Compound; Space group; Case; Method; Remark; Result; measured
intermetallic MnAu₈Cu₂; No. 12; -; DFT-HSE06; -; net spin moment 0.40 μB/atom; -
intermetallic FeCo₆Ni₂; -; (001) slab, film thickness ~10 Å, plane indexed on the ordered lattice; MS-PBEl; -; "density of states N(E) averaged over approximately E_F ± 0.2 eV 0.730 states/eV per atom; spin polarisation in the vicinity of the Fermi level -58.30 %; largest local magnetic moment (spin contribution) 2.638 μ_B"; -
vanadium molybdenum germanide (VMo₄Ge₃); No. 140; -; PET-MAD-S 1.6 (machine-learned potential); -; "elastic modulus C44 96.54 GPa; ν_H 0.259; polycrystalline P-wave velocity 6.196 km/s; aggregate shear-wave velocity V_S 3.535 km/s; Θ_D (elastic) 477.5 K"; -
radium strontium cadmium antimonide (RaSrCdSb₂); No. 36; -; DFT-HSE06; -; formation enthalpy -0.98 eV/atom; -
intermetallic LaPdAuIn; No. 160; Cd_Au defect, 1 of 8 replaced; DFT-r2SCAN; -; "lattice parameter a 4.766 Å; cell length c 14.26 Å; average distance from the impurity site to the 10 nearest atoms 3.132 Å; per-atom volume change ΔV/V_0 0.932 %"; -
Sr₂Ag₂NiO₂Se₂; No. 139; neutral Srᵢ defect, 36-atom simulation cell; DFT-PBEsol; doubtful; largest atomic shift in the host crystal 1.693 Å; -
palladium nickel sulfide (Pd₃NiS₈); No. 166; -; HSE06+D3; -; "theoretical density 4.648 g/cm^3; average nearest-neighbour interatomic distance 2.292 Å; lattice parameter a 6.873 Å; cell length c 16.62 Å; mean bond length at the Pd site for 6-fold coordination 2.358 Å"; -
intermetallic EuGa₂Al₂(100) slab; No. 139; 8.4 Å slab; DFT-PBEsol; -; work function φ 4.00 eV; -
SnPSe₃; No. 7; -; DFT-HSE06; doubtful: this method may have relaxed the cell to another structure than the given one; "calculated largest gap near E_F 2.275 eV; calculated occupied-unoccupied gap 2.275 eV"; band gap 2.0 eV (77 K)
intermetallic CoPdAu₂Sn₄; No. 12; -; WC; -; density of states N(E) averaged over approximately E_F ± 0.2 eV 0.546 states/eV per atom; -
In₃NAsSb; No. 44; S_N defect, 1 of 5 replaced; DFT-r2SCAN; -; "lattice parameter a 4.229 Å; b lattice parameter 4.257 Å; cell length c 17.53 Å; average distance from the impurity site to the 4 nearest atoms 2.783 Å; per-atom volume change ΔV/V_0 3.758 %"; -
In₂Ga₄As₃Sb₃(10-10) slab; No. 157; 6.4 Å slab; HISS+SOC; -; ionization energy 5.47 eV; -
intermetallic La₂Rh₄InSn₃; No. 115; -; MS1; -; density of states N(E) averaged over approximately E_F ± 0.4 eV 0.643 states/eV per atom; -
intermetallic Nb₂MoNi(110) slab; No. 123; 9.1 Å slab; HISS; -; work function φ 4.47 eV; -
iron(II) pyrophosphate (Fe₂P₂O₇); No. 14; (010) surface plane, 14.7 Å slab; DFT-HSE06; -; calculated bandgap 3.46 eV; -
intermetallic Ta₂Ni₉Al; No. 123; Mo_Ta defect, 1 of 8 replaced; DFT-PBEsol; -; density of states N(E) averaged over approximately E_F ± 0.4 eV 0.789 states/eV per atom; -